formula; symmetry; system; experiment; method; remark; result
MgTiTa; P4/nmm; (110) surface, 9.2 Å film; -; r2SCAN meta-GGA; -; surface energy γ 1.76 J m⁻²
NbIr; Pmma; vanadium replacing Nb (site 2 of 2), 1 in 12; -; HISS; -; electronic density of states near the Fermi level (within about 0.4 eV) 0.578 states/eV per atom
ordered Si₀.₅Ge₀.₂₅Sn₀.₂₅; I2₁2₁2₁; Ga replacing Si (next to 2 Ge and 2 Si), 1 in 16; -; PET-OMat-S (machine-learned potential); -; substitution energy -0.09 eV
In2S3; I41/amd; Sb substituting for S (site 1 of 3), 1 in 24; -; r2SCAN+rVV10; -; substitution energy 3.02 eV
InS; Pnnm; -; a = 4.443, b = 10.642, c = 3.94 Å (diffraction, on the paper's own axes); r2SCAN meta-GGA; -; "lattice parameter a 4.697 Å; b-axis length 10.67 Å; lattice constant c 3.964 Å"
AuAg2Sn; P4/mmm; neutral Ag-on-Au antisite, 32-atom cell, from the pure elements; -; PET-MAD-S 1.6 (machine-learned potential); -; E_f 0.14 eV
TiPd₂Zn₃; P4mm; Al replacing Zn (next to 5 Pd, 1 Ti and 8 Zn), 1 in 12; -; GGA-PBEsol; doubtful; net spin magnetization integrated over the cell 1.442 Bohr magnetons
SnGe₂SSe₂; P3m1; neutral Sn-on-S antisite defect (next to 3 Ge and 3 Sn), 36-atom cell, from the pure elements; -; r2SCAN meta-GGA; -; E_f 1.70 eV
FrRuF₆; R-3m; neutral F vacancy, 24-atom cell; -; r2SCAN+D3(BJ)-ATM; -; calculated occupied-unoccupied gap 0.142 eV
BaGaTaO₅; C2/c; -; -; GGA-PBEsol; -; atomic volume 14.4 A^3/atom
MoRu3Al2; P4/mmm; (101) surface, 8.5 Å film; -; GGA-PBEsol; -; calculated energy gap 0.00 eV
Cu2P; P4/nmm; (101) surface, 12.2 Å film; -; GGA-PBEsol; -; electronic density of states near the Fermi level (within about 0.2 eV) 0.318 states/eV per atom
PtCuZn3Sn2; P63/mmc; Pb substituting for Sn, 1 in 12; -; GGA-PBEsol; -; electronic density of states near the Fermi level (within about 0.4 eV) 0.271 states/eV per atom
ordered In₀.₅Ga₀.₅Te; -; neutral In-on-Ga antisite defect in a sheet, 36-atom cell; -; HSE06 hybrid DFT; -; "calculated widest gap in the density of states around E_F 2.098 eV; calculated occupied-unoccupied gap 2.098 eV"
Fe4Co4PtNi; Amm2; (010) surface, 5.4 Å film; -; HSE06 hybrid DFT; doubtful: it includes the strain energy of another functional's geometry; surface energy γ 1.84 J m⁻²
GeSb4S7; P-3m1; Al substituting for Ge, 1 in 4; -; DFT-LDA; doubtful: it includes the strain energy of another functional's geometry; substitution energy -0.98 eV
Zr₄CuAs; P4/mcc; Pd replacing Cu, 1 in 4; -; r2SCAN meta-GGA; -; "lattice parameter a 6.571 Å; lattice constant c 5.466 Å; average of the 10 shortest interatomic distances from the doping site 2.820 Å; relative change in volume per atom 0.706 %"
Pb₃SSe₂; C2/c; -; -; r2SCAN meta-GGA; -; calculated energy gap 0.67 eV
Zn5Cd3Te8; P1; -; -; optB88-vdW; -; calculated energy gap 1.08 eV
RbCdGeAs₂; P-1; -; a = 8.269, b = 8.452, c = 8.735 Å (single crystal, 173 K, single-crystal X-ray diffraction, on the paper's own axes); r2SCAN meta-GGA; -; "lattice parameter a 8.390 Å; b-axis length 8.546 Å; lattice constant c 8.799 Å"
AsP; C2/m; sheet, 5 layers; -; vdW-DF; -; electron work function 4.25 eV
NbAs₂; C2/m; Li replacing As (8-fold site), 1 in 24; -; HSE06 hybrid DFT; -; substitution energy 2.54 eV
thortveitite (Sc2Si2O7); C2/m; -; -; DD-RSH-CAM; -; "calculated widest gap in the density of states around E_F 8.659 eV; calculated occupied-unoccupied gap 8.659 eV"
SrCuBiS3; P21/m; (001) surface, 8.4 Å film; -; r2SCAN meta-GGA; -; electron affinity (EA) 2.94 eV